| Crystal | Symmetry | Functional | Volume [Å³ per atom] | experiment |
|---|---|---|---|---|
| rhombohedral MoSe2 | - | r²SCAN+D4 | 21.0 | - |
| WO3 | R3c | r²SCAN+rVV10 | 12.9 | WO3 (P21/c): volume = 13.22 Å³/atom (diffraction) |
| SnCs2F4 | Cmcm | r²SCAN+rVV10 | 24.6 | - |
| TiNd2O2Se3 | C2221 | DFT-r2SCAN | 21.3 | - |
| MoO2F2 | Fmm2 | r²SCAN+rVV10 | 12.6 | - |
| NdB4 | P4/mbm | r²SCAN+rVV10 | 10.8 | volume = 10.56 Å³/atom (diffraction) |
| Cd5Se4I2 | P-3m1 | optB86b-vdW | 31.6 | - |
| AlSrGe | P-6m2 | DFT-r2SCAN | 25.5 | - |